Formula; Space group; System; Functional; Remark; Result; measured
Mg6As3Bi; R-3m; +1.5% biaxial strain in the (0001) plane; PET-OMat-S (machine-learned potential); -; volume 25.9 Å³/atom; -
hexagonal TaWTe4; P-6m2; -; PET-MAD-S 1.6 (machine-learned potential); doubtful: it includes the strain energy of another functional's geometry; formation energy -0.23 eV/atom; -
Fe2CoPt; P-6m2; -; GGA-PBEsol; -; "density 12.34 g/cm³; mean distance to the nearest neighbour 2.496 Å; lattice constant a 2.624 Å; lattice constant c 8.252 Å; mean distance from the Pt site to its 12 nearest neighbours 2.646 Å"; -
tetragonal Sr2CaMoO6; I4/m; -; HSE06@PBE; -; calculated band gap 4.18 eV; Sr2CaMoO6 (P21/c): band gap = 2.7 eV (powder, diffuse reflectance)
juangodoyite (Na2CuC2O6); P21/c; -; GGA-PBEsol; -; net magnetic moment 0.09 μB/atom; -
rhombohedral ScTaC2; R-3m; +1.6% (0001) biaxial strain; r²SCAN; -; calculated band gap 0.00 eV; -
orthorhombic PtSn4; Ccce; +2% (001) biaxial strain; GGA-PBEsol; -; "longest distance from Sn to its first shell of neighbours 3.074 Å; strain normal to the (001) plane -1.488 %"; -
cubic AgCu2Ge; F-43m; pressure: 6 GPa; r²SCAN; -; "lattice constant a 6.021 Å; density 9.361 g/cm³; mean distance to the nearest neighbour 2.607 Å"; -
orthorhombic CsAuTe; Pmma; -3.6% (001) biaxial strain; GW (G0W0@LDA); -; calculated smallest direct gap 1.779 eV; -
hexagonal GaN; P63/mmc; -; HSE; -; calculated band gap 2.33 eV; GaN (P63mc): band gap = 3.39 eV (bulk)
tetragonal Sr2TiRuS6; I4/m; -; MACE-MPA-0 (machine-learned potential); -; bulk modulus 83 GPa; -
LiH; Fm-3m; +3% uniaxial strain along [110], other dimensions held; DFT-LDA; without LO-TO splitting; highest zone-center phonon frequency 691 cm-1; unstrained LiH (Fm-3m): highest zone-centre phonon = 590.4 cm⁻¹ (zone-centre TO phonon)